We ran r²SCAN+rVV10 on a (01-12)-oriented rhombohedral GaVF6 surface in R-3 and found that its electron affinity (semilocal DFT) is 6.43 eV and its ionisation potential from a semi-local functional is 7.57 eV.
We ran r2SCAN meta-GGA on a (1 1 0)-oriented orthorhombic La3GaO6 surface in Cmc21 and found that its electron affinity (semilocal DFT) is 0.65 eV and its ionisation potential from a semi-local functional is 5.12 eV.
When a (1 0 0)-oriented monoclinic KTaSBr4 surface in C2 is calculated with r²SCAN+rVV10, the electron affinity (semilocal DFT) is 4.86 eV and the ionisation potential from a semi-local functional is 7.00 eV.
When a (1 0 1)-oriented monoclinic ZnZrNb2O8 surface in P2 is calculated with r²SCAN+rVV10 (remark: a learned potential puts a cut that couldn't be used 0.21 J/m² lower), the electron affinity (semilocal DFT) is 3.97 eV and the ionisation potential from a semi-local functional is 7.72 eV.
We ran r2SCAN meta-GGA on a (21-34)-oriented rhombohedral Gd3YO6 surface in R-3 (remark: about 0.3 eV less on a face of like energy) and found that its electron affinity (semilocal DFT) is 0.77 eV and its ionisation potential from a semi-local functional is 5.12 eV.
When a (1 0 0) slab of orthorhombic Bi2Se3 (bismuth triselenide) in Pnma is calculated with r²SCAN+rVV10, the electron affinity (semilocal DFT) is 4.16 eV and the ionisation potential from a semi-local functional is 5.35 eV.
When a (1 0 0)-oriented double perovskite strontium aluminum niobate surface is calculated with r²SCAN+rVV10, the electron affinity (semilocal DFT) is 1.77 eV and the ionisation potential from a semi-local functional is 5.26 eV.
We ran r2SCAN meta-GGA on a (0001)-oriented ilmenite-type sodium niobium oxide surface in R-3 and found that its electron affinity (semilocal DFT) is 0.98 eV and its ionisation potential from a semi-local functional is 5.64 eV.
When the (010) surface of Ba4P2O in Cmce is calculated with r²SCAN+rVV10 (remark: about 0.7 eV less on a face of like energy; the crystal distorts in a learned potential), the electron affinity (semilocal DFT) is 1.98 eV and the ionisation potential from a semi-local functional is 3.18 eV.
When the (010) surface of MgRuO4 in P2/c is calculated with r²SCAN+rVV10, the electron affinity (semilocal DFT) is 6.26 eV and the ionisation potential from a semi-local functional is 6.49 eV.
We ran r2SCAN meta-GGA on the (110) surface of TaON in C2/m and found that its electron affinity (semilocal DFT) is 4.16 eV and its ionisation potential from a semi-local functional is 6.79 eV.
When a (0 0 1)-oriented scheelite-type potassium perrhenate surface is calculated with r²SCAN+rVV10 (remark: about 1.2 eV less on a face of like energy), the electron affinity (semilocal DFT) is 3.50 eV and the ionisation potential from a semi-local functional is 8.01 eV.
When a (0001)-oriented rhombohedral Nd6OsO12 surface in R-3 is calculated with r2SCAN meta-GGA (remark: 4f levels left out), the electron affinity (semilocal DFT) is 4.35 eV and the ionisation potential from a semi-local functional is 4.62 eV.
We ran r²SCAN+rVV10 on a (0 1 1)-oriented monoclinic AsN9 surface in P21/c and found that its electron affinity (semilocal DFT) is 3.71 eV and its ionisation potential from a semi-local functional is 7.20 eV.
When a (1 0 0)-oriented orthorhombic ZrNbO4F surface in P2221 is calculated with r²SCAN+rVV10, the electron affinity (semilocal DFT) is 4.84 eV and the ionisation potential from a semi-local functional is 8.41 eV.
When the (103) surface of AgCuAl2S4 in I-42m is calculated with r²SCAN+rVV10, the electron affinity (semilocal DFT) is 3.60 eV and the ionisation potential from a semi-local functional is 5.43 eV.
We ran r²SCAN+rVV10 on a (0 1 1)-oriented orthorhombic BaY2ZnO5 surface in Pnma (remark: about 0.4 eV more on a face of like energy) and found that its electron affinity (semilocal DFT) is 1.01 eV and its ionisation potential from a semi-local functional is 4.63 eV.
We ran r2SCAN meta-GGA on a (1 1 1)-oriented antifluorite magnesium germanide surface in Fm-3m and found that its electron affinity (semilocal DFT) is 2.79 eV and its ionisation potential from a semi-local functional is 3.23 eV.
We ran r²SCAN+rVV10 on the (010) surface of In2Ge2O7 in P21/c (remark: about 0.5 eV more on a face of like energy) and found that its electron affinity (semilocal DFT) is 5.55 eV and its ionisation potential from a semi-local functional is 8.17 eV.
We ran r2SCAN meta-GGA on a (0 0 1)-oriented scheelite calcium tungsten oxide surface and found that its electron affinity (semilocal DFT) is 3.20 eV and its ionisation potential from a semi-local functional is 7.92 eV.
When a (1 0 0)-oriented monoclinic Sr2FeSbO6 surface in C2/m is calculated with r²SCAN+rVV10 (remark: from the mean of two faces 2.2 eV apart; about 1.6 eV more on a face of like energy), the electron affinity (semilocal DFT) is 2.96 eV and the ionisation potential from a semi-local functional is 4.53 eV.
We ran r2SCAN meta-GGA on the (10-10) surface of wurtzite GaN in P63mc and found that its electron affinity (semilocal DFT) is 3.62 eV. Experiment gives the (10-10) surface of GaN (P63mc) an electron affinity of 4.06 eV ((10-10) face, scanning tunnelling spectroscopy in vacuum).
When a (2 1 1)-oriented cubic perovskite barium titanium oxide surface is calculated with r²SCAN+rVV10 (remark: the crystal distorts in a learned potential), the electron affinity (semilocal DFT) is 3.95 eV and the ionisation potential from a semi-local functional is 6.14 eV. Experimentally, BaTiO3 (phase not stated) has an electron affinity of 3.82 eV (conduction band minimum relative to vacuum).
When the (01-12) surface of delafossite CuGaO2 in R-3m is calculated with r2SCAN meta-GGA, the electron affinity (semilocal DFT) is 3.79 eV and the ionisation potential from a semi-local functional is 5.08 eV.
We ran r²SCAN+rVV10 on a (1 1 2)-oriented orthorhombic Rb2CrF8 surface in Pnma (remark: a learned potential puts a cut that couldn't be used 0.05 J/m² lower) and found that its electron affinity (semilocal DFT) is 7.48 eV and its ionisation potential from a semi-local functional is 8.06 eV.
When a (0 0 1)-oriented monoclinic Ba2W2N5 surface in C2/m is calculated with r²SCAN+rVV10, the electron affinity (semilocal DFT) is 1.35 eV and the ionisation potential from a semi-local functional is 1.52 eV.
We ran r²SCAN+rVV10 on the (111) surface of Mn(NO3)2 in Pa-3 and found that its electron affinity (semilocal DFT) is 4.39 eV and its ionisation potential from a semi-local functional is 6.82 eV.
When a (0001) slab of rhombohedral HfNI (hafnium nitride iodide) in R-3m is calculated with r²SCAN+rVV10, the electron affinity (semilocal DFT) is 4.11 eV and the ionisation potential from a semi-local functional is 5.31 eV.
When a (0001)-oriented trigonal Nb3SeI3Cl4 surface in P3m1 is calculated with r²SCAN+rVV10, the electron affinity (semilocal DFT) is 4.61 eV and the ionisation potential from a semi-local functional is 5.60 eV.
We ran r²SCAN+rVV10 on a (0001)-oriented rhombohedral GeAs2Se4 surface in R-3m and found that its electron affinity (semilocal DFT) is 4.38 eV and its ionisation potential from a semi-local functional is 4.92 eV.
When a (1 1 1)-oriented monoclinic bismuth scandate surface is calculated with r2SCAN meta-GGA, the electron affinity (semilocal DFT) is 2.24 eV and the ionisation potential from a semi-local functional is 5.57 eV.
We ran r²SCAN+rVV10 on a (1 1 1)-oriented antifluorite beryllium carbide surface and found that its electron affinity (semilocal DFT) is 1.95 eV and its ionisation potential from a semi-local functional is 3.45 eV.